First-principles data

1. SnP3 (R-3m): DFT-r2SCAN volume 21.3 Å³ per atom; vs lab value: volume = 20.65 Å³/atom (diffraction)
2. tetragonal TiMo2Pt (P42/mmc): DFT-PBEsol volume 15.3 Å³ per atom
3. hexagonal Nb2VN3 (P-6m2): DFT-PBEsol formation energy -1.29 eV per atom
4. hexagonal La2O3 (P-3m1), at 6 GPa: DFT-PBEsol bulk modulus 147 GPa; vs lab value: La2O3 (P-3m1): bulk modulus = 102 GPa (powder, high-pressure X-ray diffraction)
5. tetragonal ScAu2 (I4/mmm): DFT-PBE density of states within about 0.2 eV of the Fermi level 0.369 states/eV per atom, mean Fermi velocity 5.651 10⁵ m/s
6. hexagonal NiAg3 (P-6m2): PET-OMat-S (machine-learned potential) elastic constant C44 27.96 GPa, Poisson's ratio (Hill average) 0.357, longitudinal speed of sound in a polycrystal 3.893 km/s, transverse speed of sound in a polycrystal 1.835 km/s, elastic Debye temperature 243.9 K
7. tetragonal InAl2NAs2 (I-4m2), biaxially strained by +2% in the (001) plane: DFT-r2SCAN lattice constant a 3.900 Å, lattice constant c 15.29 Å, density 4.750 g/cm³, mean distance to the nearest neighbour 2.274 Å, shortest distance from In to its first shell of neighbours 2.569 Å, longest distance from In to its first shell of neighbours 2.569 Å
8. trigonal TiSiC2 (P3m1), under uniaxial strain of +2.25% in the [11-20] direction: DFT (LDA) (remark: doubtful: the k-points may have missed a band edge, or a crossing of bands) computed smallest direct gap 1.067 eV
9. beta-SiC, under uniaxial strain of -2% in the [110] direction: DFT-PBEsol density 3.268 g/cm³, mean distance to the nearest neighbour 1.871 Å, shortest distance from C to its first shell of neighbours 1.871 Å, longest distance from C to its first shell of neighbours 1.884 Å, mean transverse strain 0.307 %; vs lab value: unstrained SiC (β, F-43m): density = 3.18 g/cm³ (298 K, whisker)
10. tetragonal LaOCl (P4/nmm): DFT-PBEsol lowest optical phonon at the zone centre (negative if imaginary) 115.4 cm⁻¹, mean lattice thermal conductivity at 300 K 5.279 W/(m K), lattice thermal conductivity across the c axis at 300 K 6.863 W/(m K), lattice thermal conductivity along the c axis at 300 K 2.113 W/(m K), mean lattice thermal conductivity at 300 K with a single isotope of each element 5.332 W/(m K)
11. trigonal HfZrCN (P3m1): DFT-r2SCAN (remark: without LO-TO splitting) highest zone-center phonon 698 cm⁻¹
12. cubic Li3Sb (Fm-3m), under uniaxial strain of -1% in the [111] direction: revTPSS volume 16.9 Å³ per atom; vs lab value: unstrained Li3Sb (Fm-3m): volume = 17.64 Å³/atom (diffraction)
13. δ-HfN: DFT-r2SCAN volume 11.6 Å³ per atom; vs lab value: volume = 11.53 Å³/atom (diffraction)
14. hexagonal VTaC2 (P-6m2): PET-OMat-S (machine-learned potential) elastic constant C44 119.5 GPa, Poisson's ratio (Hill average) 0.353
15. rhombohedral Ti3Ta3Al2 (R32): EAM (force field) (remark: without LO-TO splitting) highest zone-center phonon 313 cm⁻¹
16. cubic ZnTe: DFT-PBEsol shear modulus (Hill average) 24.47 GPa, Young's modulus (Hill average) 63.31 GPa, elastic constant C11 72.22 GPa, elastic constant C12 40.45 GPa, elastic constant C44 32.71 GPa, Poisson's ratio (Hill average) 0.293; vs lab value: shear modulus = 23 GPa (polycrystal, 298 K), Young's modulus = 61.3 GPa (bulk sample, nanoindentation), C11 = 72.2 GPa (cubic), C12 = 40.8 GPa (zincblende, 298 K), C44 = 31.15 GPa (cubic, single crystal, 298 K), Poisson's ratio = 0.31